DFT results

| Compound | Space group | Case | lab value | Theory | Remark | Result |
|---|---|---|---|---|---|---|
| LaBO3 | Pnma | at 1.5 GPa | LaBO3 (Pnma) at ambient pressure: volume = 12.52 Å³/atom (diffraction) | SevenNet-0 (machine-learned potential) | - | atomic volume 12 Å³/atom |
| Sn3S5Se | P3m1 | -2.25% biaxial strain in the (0001) plane | - | LDA | - | atomic volume 21 Å³/atom |
| GeNiPdSi | Pm | +4.5% biaxial strain parallel to (001), zero out-of-plane strain | - | SevenNet-0 (machine-learned potential) | doubtful: it relaxed to a cell whose proportions differ from the given one's by over 8% | total energy per atom referenced to zero strain 42.39 meV atom⁻¹; avg. in-plane stress (+ = tension) 6.454 GPa |
| K2Fe3SnF12 | C2/m | - | - | PBE+U | - | lattice parameter a 12.83 Å; b-axis lattice constant 7.435 Å; unit cell dimension c 7.846 Å; lattice angle β of the conventional cell 123.0 ° |
| yttrium trifluoride (YF3) | Pm-3m | relaxed from Pm-3m | YF3 (Pnma): electronic permittivity = 2.289 (along a, 295 K, polarized infrared reflectance), refractive index = 1.46 (at 2500 nm) | PBEsol | - | lowest zone-center optical phonon frequency (negative if imaginary) 93.09 1/cm; average electronic part of the relative permittivity 1.984; directionally averaged long-wavelength refractive index 1.409; ne − no 0.000 |
| As3GaIn2 | Imm2 | - | - | PBE | - | longest In–neighbour distance in the first coordination sphere 2.677 Å |
| Al2O5Zr | Cmcm | applied [100]–[001] shear of +1.12% | - | mBJ | - | calculated band-gap energy 5.8 eV |
| sodium lanthanum titanate (NaLaTi2O6) | Amm2 | - | - | PBEsol | - | lattice parameter a 7.792 Å; b-axis lattice constant 5.446 Å; unit cell dimension c 5.446 Å; crystal density 5.082 g/cc; ⟨dNN⟩ 2.074 Å |
| ordered Ba0.5Sr0.5TiO3 | Amm2 | at 6 GPa | - | r²SCAN | doubtful | hole effective mass (harmonic mean over directions) 1.150 mₑ |
| Co4NiRh | P3m1 | +1.5% [1-100] uniaxial strain | - | PBEsol | - | average strain perpendicular to the loading direction -0.404 % |
| ordered AlP0.5As0.5 | Cm | - | - | PET-OMat-S (machine-learned potential) | - | atomic volume 22 Å³/atom |
| chromium ditelluride (CrTe2) | - | freestanding sheet, uniaxial strain of +0.8% parallel to the shortest primitive vector | - | PBEsol | - | vacuum work function 5.1 eV |
| La2NiO6Si | P4/mmm | - | - | PBEsol | - | net magnetization 0.1 μ_B/atom |
| FeCoPt | Imm2 | +1% uniaxial strain along [010] | - | PBEsol | - | lattice parameter a 2.624 Å; b-axis lattice constant 3.603 Å; unit cell dimension c 7.900 Å; crystal density 13.78 g/cc; ⟨dNN⟩ 2.559 Å; shortest Pt nearest-neighbour distance 2.584 Å |
| CN2Ta2W | Amm2 | -3% [010] uniaxial strain | - | PBE | - | longest Ta–neighbour distance in the first coordination sphere 2.186 Å; average strain perpendicular to the loading direction 0.826 % |
| wurtzite CuI | P63mc | - | CuI (zincblende, F-43m): band gap = 3.1 eV | PBE0 | - | calculated band-gap energy 2.9 eV |
| ordered Ge0.25Si0.75O2 | Cmmm | (001) biaxial strain, ε = +1.6% | - | GLLB-SC | - | me* 0.46 mₑ |
| Co5PtNi4 | P3m1 | - | - | PET-OMat-S (machine-learned potential) | - | lowest zone-center optical phonon frequency (negative if imaginary) 38.74 1/cm |
| ordered Mg0.25Cd0.75S0.5Se0.5 | Amm2 | (010) biaxial strain, ε = -1.2% | - | PBEsol | - | atomic volume 25 Å³/atom |
| WZ indium(III) phosphide | - | (11-20) biaxial strain, ε = -2% | unstrained InP (F-43m): volume = 25.41 Å³/atom (diffraction) | GFN1-xTB (tight binding) | - | atomic volume 26 Å³/atom |
| tetragonal perovskite monostrontium ruthenate | I4/mcm | (110) biaxial strain, ε = +1.5% | unstrained SrRuO3 (perovskite, Pnma): ordered moment = 1.4 μB (for Ru, neutron diffraction) | r²SCAN | - | electronic density of states near the Fermi level (within about 0.2 eV) 0.274 states/eV per atom; degree of spin polarisation around EF -78.60 %; largest on-site spin moment 1.461 μB; total energy per atom referenced to zero strain 6.247 meV atom⁻¹; avg. in-plane stress (+ = tension) 5.416 GPa |
| B4Fe7Mn | Cmm2 | (001) biaxial strain, ε = +2.4% | - | MACE-MPA-0 (machine-learned potential) | - | atomic volume 9 Å³/atom |
| rock salt magnesia | - | -2.4% [111] uniaxial strain | unstrained MgO (Fm-3m): electronic permittivity = 3.01 (295 K, from oscillator fit to reflectance, infrared reflectance), refractive index = 1.73 (at 589 nm) | PBE+D3(BJ) | - | average electronic part of the relative permittivity 3.139; directionally averaged long-wavelength refractive index 1.772; ne − no -0.011 |
| Al2GeO7Si | Cm | - | - | PBEsol | - | crystal density 3.796 g/cc; ⟨dNN⟩ 1.716 Å; b-axis lattice constant 7.872 Å; unit cell dimension c 4.946 Å; lattice angle β of the conventional cell 109.4 °; mean distance between the aluminum site and the 6 closest atoms 2.057 Å |
| W2Mo2Se3Te5 | Pm | +1.5% uniaxial strain along [010] | - | r2SCAN+rVV10 | - | electronic density of states near the Fermi level (within about 0.4 eV) 0.272 states/eV per atom; total energy per atom referenced to zero strain 1.976 meV atom⁻¹; uniaxial tensile stress (negative in compression) 1.590 GPa |
| ordered Al0.25Ga0.75N | Cm | applied [001]–[010] shear of +3% | - | LDA | - | ⟨dNN⟩ 1.904 Å; shortest Ga nearest-neighbour distance 1.917 Å; longest Ga–neighbour distance in the first coordination sphere 1.943 Å |
| B4NbRe | P-6m2 | - | - | PBE | - | atomic volume 9 Å³/atom |
| CoO2Zn | P3m1 | - | - | r²SCAN | not the ground state | largest on-site spin moment 2.604 μB |
| Cd4HgSe5 | Imm2 | on the lattice of Cd4HgS5 | - | HSE06@PBE | - | calculated Eg^dir 1.326 eV |
| ordered Ge0.5Si0.5O2 | Cmmm | +2.4% biaxial strain parallel to (001), zero out-of-plane strain | - | GW (G₀W₀@LDA) | - | calculated Eg^dir 4.830 eV |
| Sn3ZnO4 | Amm2 | - | - | PBE+D3(BJ) | - | atomic volume 17 Å³/atom |
| cobalt monoaluminide (CoAl) | Pmm2 | - | - | EAM (force field) | doubtful: it relaxed to a cell whose proportions differ from the given one's by over 8% | atomic volume 12 Å³/atom |